DFT results

crystal  space group  system  method  remark  calculated smallest direct gap [eV]  lab value
cubic PbTiO3  Pm-3m  started as Pmmm  r²SCAN0  -  3.779  -
ordered In₀.₂₅Ga₀.₇₅N  P3m1  -2.4% strain along the [0001] axis, no transverse cell relaxation  HSE06@PBE  -  1.627  In0.25Ga0.75N (alloy, P63mc): band gap 2.55 eV (film, 105 nm, 295 K, optical transmission)
ordered Zr₀.₅Ti₂.₅N₂O₃  Cm  -  PBE  -  1.734  -
ordered Cd₀.₅Zn₀.₅Se  Pmc2₁  at the lattice parameters of CdZnS₂  rSCAN  -  1.702  unstrained Cd0.5Zn0.5Se (alloy, F-43m): band gap 2.1 eV (experimental value quoted from Adachi's 2009 compilation)
Ge5Si9  R3m  +1% biaxial strain in the (10-10) plane  HSE03  -  1.346  -
ordered MgZr₀.₅Ti₀.₅S₃  R3  -3% strain applied along the [112̄0] axis  PBE  -  1.253  -
CsKMgSe2  P-4m2  on the lattice of CsKMgTe2  PBEsol  -  1.075  -
Ga₅AlSb₆  Cm  strained +3.6% in shear between [010] and [100]  PBEsol  doubtful: the gap is so narrow that the bands may be crossed or inverted  0.085  -
SnSi3Ge4  Pmm2  +1% biaxial strain in the (001) plane  GFN1-xTB (tight binding)  -  0.400  -
ordered Mg₀.₅Zn₀.₅O  Pmc2₁  -  HSE06@PBE  -  3.869  Mg0.5Zn0.5O (alloy, P63mc): band gap 4.5 eV (film)
BiScO₃ (bismuth scandium oxide)  P4mm  -  PBE  -  2.165  -
Ga₃P₂As  P3m1  -  HSEsol  -  2.087  -
trigonal Te  P3221  +1.2% uniaxial strain along [0001]  PBE  doubtful: the gap is so narrow that the bands may be crossed or inverted  0.119  unstrained Te (hexagonal, P3121): band gap 0.33 eV
RbInTe2  I4/mcm  -  HSE06@PBE  -  2.151  -
ordered Sc₀.₇₅In₀.₂₅N  Cmmm  +2.4% biaxial strain parallel to (001), zero out-of-plane strain  HSE06  -  1.807  -
LaYSc₂O₆  P3m1  -  HSE06  -  5.117  -
AlBAs₂  I2₁2₁2₁  -  r2SCAN  -  1.204  -
K2SbNbO6  Pmm2  -2% biaxial strain in the (100) plane  PBE0@PBE  -  4.117  -
MgZnAsCl  P3m1  P = 4.5 GPa  HSE06  -  0.592  -
KLaTiO₄  I4mm  -  GW (G₀W₀@PBEsol)  -  3.989  KLaTiO4 (P4/nmm): band gap 4.09 eV (powder)
Ca5As3H  P63/mcm  +2% biaxial strain in the (0001) plane  B3LYP  -  1.514  -
Zn₄SbB₃O₁₀  Cm  +3% strain applied along the [100] axis  LDA  -  2.832  -
Cs₂AgScF₆  Fm3̄m  -  r2SCAN  -  4.459  -
ordered Ge₁.₅Si₁.₅N₄  P6̄  +2% strain along the [0001] axis, no transverse cell relaxation  optB88-vdW  -  2.747  -